monoclinic GaTe (C2/m): theory against experiment

Electronic dielectric constant. Calculations give 8.48 with r2SCAN, on the r2SCAN+D4 structure, 8.66 with r2SCAN and r2SCAN+rVV10, 8.07 with PBE, 10.6 with PBEsol, 8.66 with r2SCAN, on the r2SCAN+rVV10 structure, 8.66 with r2SCAN+rVV10 and r2SCAN, 11.3 with PBE+D3, 8.66 with r²SCAN, 7.41 with r2SCANh, 8.94 with r2SCAN+rVV10 with independent particles and HSE06's gap, on the r2SCAN+rVV10 structure, 8.58 with r2SCAN+D3, 8.94 with r2SCAN+rVV10 shifted to the HSE06 gap, 6.96 with PBE0 and 6.98 with r2SCAN0. In the lab it is 6.2.

Debye temperature. Calculations give 169 K with vdW-DF-cx, 187 K with revPBE+D3, 151 K with r2SCANh, 110 K with BEEF-vdW, 166 K with rev-vdW-DF2, 156 K with PBEsol, 128 K with r²SCAN, 145 K with vdW-DF2, 169 K with rVV10, 130 K with PBE0, 166 K with optB86b-vdW, 76 K with PBE, 179 K with LDA and 166 K with r2SCAN+rVV10. In the lab it is 158 K (monoclinic).

Band gap. Calculations give 1.36 eV with r2SCAN+D4, 1.48 eV with r²SCAN, 0.72 eV with LDA, 1.25 eV with PBE, 0.74 eV with optB86b-vdW, 1.93 eV with G₀W₀@r2SCAN, 1.79 eV with DD-r2SCANH with spin-orbit coupling, on the r2SCAN+rVV10 structure, 1.62 eV with HSEsol, 2.60 eV with PBE0, 1.88 eV with G₀W₀@r2SCAN, plus r2SCAN's shift by spin-orbit coupling, on the r2SCAN+rVV10 structure, 0.76 eV with PBE+D3, 1.57 eV with mBJ, on the r2SCAN+rVV10 structure, 0.84 eV with PBEsol and 0.43 eV with rVV10. In the lab it is 1.66 eV (monoclinic layered, photoluminescence) and 1.8 eV (0 K).

Volume. Calculations give 29.87 Å³/atom with PBEsol, 31.65 Å³/atom with PET-MAD (a learned potential that was trained on r2SCAN), at its own relaxed structure and not DFT's, 35.06 Å³/atom with vdW-DF2, 31.24 Å³/atom with optB88-vdW, 33.55 Å³/atom with LAK, 33.31 Å³/atom with PBE0, 28.83 Å³/atom with revPBE+D3, 29.63 Å³/atom with PBE+D3, 30.48 Å³/atom with rev-vdW-DF2, 30.2 Å³/atom with HSEsol, 34.47 Å³/atom with PBE, 28.38 Å³/atom with LDA, 33.4 Å³/atom with HSE06 and 27.94 Å³/atom with PBEsol+D3(BJ). Experiment gives 29.94 Å³/atom (diffraction).

Highest zone-center phonon (calculated without LO-TO splitting). Calculations give 284 cm⁻¹ with HSE06, 276.8 cm⁻¹ with PET-OMat-S+D3(BJ) (machine-learned potential), 287 cm⁻¹ with r2SCANh, 275 cm⁻¹ with vdW-DF-cx, 278 cm⁻¹ with PBEsol, 283 cm⁻¹ with r²SCAN, 283 cm⁻¹ with LDA, 290 cm⁻¹ with HSEsol, 294.5 cm⁻¹ with HSE06+D3(BJ), 269 cm⁻¹ with PBE, 294 cm⁻¹ with HSE06+D3, 269 cm⁻¹ with rev-vdW-DF2, 280 cm⁻¹ with revTPSS and 285 cm⁻¹ with r2SCAN+D4. In the lab it is 283 cm⁻¹ (monoclinic layered, single crystal, 300 K, micro-Raman).

Density. Calculations give 4.89 g/cm³ with HSE06, 4.73 g/cm³ with PBE, 5.374 g/cm³ with r2SCAN+D3(BJ), 5.33 g/cm³ with r2SCAN+D4, 5.74 g/cm³ with HSE06+D3, 5.4 g/cm³ with vdW-DF3-opt2, 5.549 g/cm³ with PBE+D3(BJ), 5.1 g/cm³ with r²SCAN and 5.38 g/cm³ with r2SCAN+rVV10. Measurements give 5.44 g/cm³ (monoclinic).

Lattice thermal conductivity at 300 K. Calculations give 5.38 W/(m K) with Boltzmann equation in r2SCAN+rVV10 and 5.4 W/(m K) with r2SCAN+rVV10. Experiment gives 8 W/(m K) (thermal conductivity, single crystal, 300 K, laser flash).

Bulk modulus. Calculations give 24 GPa with r2SCAN+rVV10, 16 GPa with r²SCAN and 22 GPa with r2SCAN+D4. Experiment gives 36.1 GPa (high-pressure diffraction) and 30 GPa (lattice constants under pressure).

Static dielectric constant. Calculations give 13.8 with PBE+D3, 10.7 with r2SCAN+rVV10, 8.89 with PBE0, 14.3 with revPBE+D3, 9.82 with r²SCAN, 8.84 with r2SCAN0, 9.35 with r2SCANh, 12.9 with PBEsol, 10.3 with PBE, 10.5 with r2SCAN+D4, 10.6 with r2SCAN+D3 and 10.7 with r2SCAN and r2SCAN+rVV10. Measurements give 9.66 (monoclinic, in the basal plane) and 10.6 (in the basal plane).

Formation energy. Calculations give -0.477 eV/atom with r2SCANh, -0.433 eV/atom with HSEsol, -0.461 eV/atom with HSE06, corrected for spin-orbit coupling, -0.315 eV/atom with PBEsol, -0.482 eV/atom with PBE0, -0.445 eV/atom with r²SCAN, -0.423 eV/atom with r2SCAN+D4, -0.372 eV/atom with PBE, -0.305 eV/atom with LDA, -0.336 eV/atom with MS2, -0.421 eV/atom with r2SCAN+D3(BJ), -0.35 eV/atom with optB88-vdW, -0.357 eV/atom with SCAN and -0.468 eV/atom with HSE06. Experiment gives -78 kJ/mol, or -0.40421 eV/atom (formation enthalpy, 298 K, calorimetry).